Measurements on BN (F-43m) find a volume of 5.91 Å³/atom (diffraction). At the PBE+MBD level, BN [R3m] (scheme: MBD, parts: layers) shows a volume in PBE+MBD of 8.92 Å³ per atom and an exfoliation energy in PBE+MBD of 21.8 meV/Å².